DFT results

Crystal; Symmetry; System; Functional; Result; experiment
cobalt palladium germanide (CoPd2Ge4); C2/m; -; optPBE-vdW; DOS within ~0.2 eV of E_F 0.399 states/eV per atom; -
hafnium titanium palladium phosphide (Hf2TiPd4P4); Pm; -0.75% [001] uniaxial strain; DFT-r2SCAN; V/N 16.0 Å³ per atom; -
manganese telluride (MnTe2); R-3m; -; r²SCAN+rVV10; V/N 26.7 Å³ per atom; MnTe2 (Pa-3): volume = 27.89 Å³/atom (diffraction)
BaHfSb2O8; P-3m1; -; AM05; average electron effective mass 0.43 m_0; -
intermetallic Mn5Ni; P-62m; -; AM05+SOC; DOS within ~0.2 eV of E_F 1.310 states/eV per atom; -
nickel cadmium fluoride (NiCdF6); R-3; +1% [0001] uniaxial strain; PET-OMat-S (machine-learned potential); V/N 13.2 Å³ per atom; -
Pb2YSbO6; Fm-3m; -; DFT-HSE06; "theoretical E_g (direct) 3.634 eV; median optical excitation energy 7.607 eV"; -
hafnium aluminum germanide (HfAlGe); Cmcm; +1.5% biaxial strain parallel to (001); DFT-PBEsol; theoretical bandgap energy 0.00 eV; -
ruthenium hafnium germanide (Ru6HfGe4); P-6m2; -; DFT-r2SCAN; "DOS within ~0.4 eV of E_F 0.837 states/eV per atom; G_Hill 79.55 GPa; Hill-averaged Young's modulus 213.5 GPa; elastic constant C11 321.1 GPa; elastic constant C12 180.9 GPa; elastic constant C13 180.2 GPa"; -
copper cadmium gallium sulfide (CuCd2GaS4); Pmn2_1; in the unit cell of CuCd2GaSe4; DFT-r2SCAN; "threshold energy for strong absorption (10 per micrometer) 2.331 eV; reflectance R at λ = 589 nm 22.23 %; optical constant n at 589 nm 2.747; optical constant n at 193 nm 2.198; absorption index k at 193 nm 1.402"; -
lead niobium zirconium oxide (Pb3Nb2ZrO9); P-3m1; -; DFT-PBEsol; lowest optical phonon frequency at Γ (imaginary shown as negative) -56.69 cm⁻¹; -
CuPS3; P4_2/mnm; pressure: 3 GPa; SevenNet-l3i5 (machine-learned potential); V/N 19.5 Å³ per atom; -